Computed values

1. Pb3ZnS4 (space group R-3m), at 2 GPa: PBE+D3(BJ) V/N 22.7 A^3/atom
2. Zr3NbC4 (space group No. 166), (0001)-plane biaxial strain: +2%: SevenNet-0 (machine-learned potential) strain energy E_s 12.98 meV per atom, average of the two in-plane principal stresses (tension taken as positive) 8.081 GPa
3. Ga2AlP2As (space group No. 119): PBE E_form -0.46 eV atom⁻¹
4. BaPtGe (space group No. 187): TPSS mean density of states in a window of roughly ±0.2 eV centred on E_F 0.862 states/eV per atom
5. Y6ScInN8 (space group No. 12), under uniaxial strain of +1.5% in the [001] direction: PBE longest Y–X distance (X = first-shell neighbor) 2.477 angstrom, avg. transverse strain ε_T -0.318 %
6. InGa2N3 (space group No. 156): GW (G₀W₀@PBE) theoretical energy band gap 1.16 eV
7. In2PAs (space group No. 115), strained +2.4% in shear between [110] and [001]: GFN1-xTB (tight binding) minimum optical phonon frequency ω_min at the Γ point (imaginary modes negative) 33.32 cm⁻¹
8. magnesium antimonide (Mg3Sb2) (space group No. 164): PET-OMat-S (machine-learned potential) V/N 26.5 A^3/atom [observed: volume 26.18 Å³/atom (diffraction)]
9. Rh (space group Fm-3m): r2SCAN K_0 281 GPa [observed: bulk modulus 269 GPa]
10. CsCl-type SiRu (space group Pm-3m), on the lattice of AlRu: PET-OMat-S (machine-learned potential) K_0 184 GPa
11. MgCu2VO4 (space group No. 187), (0001)-plane biaxial strain: -1.5%: PBE (remark: doubtful) mean density of states in a window of roughly ±0.2 eV centred on E_F 0.191 states/eV per atom, average of the two in-plane principal stresses (tension taken as positive) -4.031 GPa
12. InGa3P4 (space group No. 38): PBEsol E_form -0.33 eV atom⁻¹
13. indium nitride (InN) (space group No. 187): WC average Fermi velocity 4.060 10⁵ m/s
14. MnSe (space group F-43m), no spin: LDA V/N 17.3 A^3/atom [observed: MnSe (F-43m): volume 24.64 Å³/atom (diffraction)]
15. RbKBi2O4 (space group C2): HSE06@PBE theoretical energy band gap 3.05 eV
16. Cu2InAlO4 (space group No. 164), with the lattice vectors of Cu2GaAlO4: PBE (remark: without LO-TO splitting) ω_max(Γ) 827 cm⁻¹
17. Ga2SeS, free-standing 2D crystal, under an in-plane biaxial strain of +3%: HSE06@PBE theoretical energy band gap 2.18 eV
18. iron monoaluminide (FeAl) (space group No. 221), (001)-plane biaxial strain: +2%: r2SCAN total magnetic moment per atom 0.98 μ_B/atom
19. RuNiGeSi (space group Pmn21): PBEsol E_form -0.49 eV atom⁻¹
20. InGaNAs (space group Cm): revPBE+D3(BJ) E_form 0.09 eV atom⁻¹
21. BaCaTi2O6 (space group No. 44), biaxially strained by +2% in the (001) plane, cell otherwise fixed: rigid-ion Morse (force field) (remark: doubtful) strain energy E_s 11.78 meV per atom, average of the two in-plane principal stresses (tension taken as positive) 7.389 GPa
22. rubidium chloride (RbCl) (space group No. 194): PBEsol G_H 3.40 GPa, VRH-averaged elastic modulus E 9.35 GPa [observed: RbCl (NaCl structure, Fm-3m): Young's modulus 19.73 GPa (polycrystal, 298 K, Voigt-Reuss-Hill average of single-crystal constants, from single-crystal elastic constants); RbCl (rock salt, Fm-3m): shear modulus 7.63 GPa (295 K, Hill average from single-crystal stiffnesses, ultrasonic pulse)]
23. Si2GeSn (space group No. 156): LDA (remark: doubtful: it includes the strain energy of another functional's geometry) E_form 0.15 eV atom⁻¹
24. Pb2SeS (space group No. 123): PBE E_form -0.54 eV atom⁻¹